{"compound": "trigonal Se", "space_group": "P3221", "system": "+2% biaxial strain in the (0001) plane, other dimensions held", "method": "HSE06@PBE", "computed direct band gap [eV]": 1.231, "measured": "unstrained Se (P3221): smallest direct gap 1.95 eV (at an unstated temperature)"}
{"compound": "InFe2GaO6", "space_group": "P-3m1", "system": "-1.5% biaxial strain in the (10-10) plane", "method": "DFT-PBE", "computed band gap E_g [eV]": 0.00}
{"compound": "Fe3CoPt4", "space_group": "C2/m", "system": "+0.5% uniaxial strain along [001]", "method": "EAM (force field)", "E(ε) − E(0) [meV atom⁻¹]": 0.164, "applied uniaxial stress (σ > 0 for tension) [GPa]": 0.807}
{"compound": "BaSrZr2O6", "space_group": "P4/mmm", "method": "DFT-HSE06", "computed direct band gap [eV]": 5.132}
{"compound": "W4S5Se3", "space_group": "P3m1", "system": "-1% biaxial strain in the (0001) plane", "method": "vdW-DF-cx", "reciprocal of the direction-averaged inverse hole effective mass [mₑ]": 0.910}
{"compound": "MgCdSnGeO6", "space_group": "R3", "system": "+3% biaxial strain in the (0001) plane, other dimensions held", "method": "DFT-PBEsol", "computed direct band gap [eV]": 1.211}
{"compound": "LiAuSb", "space_group": "P4/nmm", "method": "DFT-PBEsol", "formation energy per atom [eV/atom]": -0.18}
{"compound": "LiPd2Mg", "space_group": "Fm-3m", "method": "DFT-PBE", "formation energy per atom [eV/atom]": -0.61}
{"compound": "zinc-blende cadmium(II) sulfide", "space_group": "F-43m", "system": "+1.5% uniaxial strain along [111], other dimensions held", "method": "RPBE", "E(ε) − E(0) [meV atom⁻¹]": 1.513, "applied uniaxial stress (σ > 0 for tension) [GPa]": 1.193}
{"compound": "Ga4AsP3", "space_group": "P-43m", "method": "HSE06@PBE", "computed direct band gap [eV]": 1.903}
{"compound": "ZrGeSi2O8", "space_group": "P2/m", "system": "-1% biaxial strain in the (100) plane", "method": "DFT-PBE", "reciprocal of the direction-averaged inverse hole effective mass [mₑ]": 1.621, "E(ε) − E(0) [meV atom⁻¹]": 2.439, "direction-averaged in-plane stress σ_ip (positive for tension) [GPa]": -3.972}
{"compound": "KLiTa2Se6", "space_group": "R3", "method": "MACE-MPA-0 (machine-learned potential)", "formation energy per atom [eV/atom]": -0.73}
{"compound": "thiospinel cobalt(II,III) sulfide", "method": "DFT-PBE", "formation energy per atom [eV/atom]": -0.44, "measured": "formation enthalpy -359.2 kJ/mol (298 K)"}
{"compound": "WMoTeSe3", "space_group": "P1", "system": "+2% uniaxial strain along [001]", "method": "DFT (LDA)", "average electron effective mass [mₑ]": 0.64}
{"compound": "dibismuth tritelluride", "system": "freestanding sheet", "method": "DFT-PBE", "EA [eV]": 4.52}
{"compound": "RbMg2AsSe", "space_group": "I-4m2", "system": "on the lattice of RbCd2AsSe", "method": "DFT-PBE", "average electron effective mass [mₑ]": 0.13}
{"compound": "AlCN2", "space_group": "P63/mmc", "method": "DFT-PBEsol", "V/N [A^3/atom]": 8.9}
{"compound": "CoCu", "space_group": "Cmmm", "system": "at 5 GPa", "method": "vdW-DF-cx", "density of states N(E) averaged over approximately E_F ± 0.2 eV [states/eV per atom]": 1.018, "mean Fermi velocity ⟨v_F⟩ [10⁵ m/s]": 3.137, "spin polarization near the Fermi level [%]": -66.52, "largest local spin magnetic moment μ_spin [μ_B]": 1.563}
{"compound": "In6AlP4As3", "space_group": "R3m", "method": "GFN1-xTB (tight binding)", "remark": "without LO-TO splitting", "top zone-centre optical mode [1/cm]": 372}
{"compound": "Bi2SeTe2", "space_group": "R3m", "method": "DFT-r2SCAN", "computed direct band gap [eV]": 0.822, "measured": "Bi2SeTe2 (kawazulite, rhombohedral tetradymite-type, R-3m): band gap 0.3 eV (single crystal, 295 K, infrared reflectance with Kramers-Kronig analysis)"}
{"compound": "Cs5SeCl3", "space_group": "P-62m", "method": "MACE-MPA-0+D3(BJ) (machine-learned potential)", "elastic constant C11 [GPa]": 17.42, "elastic constant C12 [GPa]": 16.87, "elastic constant C13 [GPa]": 6.16, "elastic constant C33 [GPa]": 23.86, "elastic constant C44 [GPa]": -5.16}
{"compound": "TiSn3S4Se4", "space_group": "Cm", "method": "BLYP", "remark": "doubtful: it includes the strain energy of another functional's geometry", "formation energy per atom [eV/atom]": -0.43}
{"compound": "diarsenic trisulfide", "space_group": "C2/m", "method": "PBE+D3(BJ)", "minimum optical phonon frequency ω_min at the Γ point (imaginary modes negative) [1/cm]": 61.94}
{"compound": "HfWO5", "space_group": "Pm", "method": "DFT-PBE", "V/N [A^3/atom]": 13.9}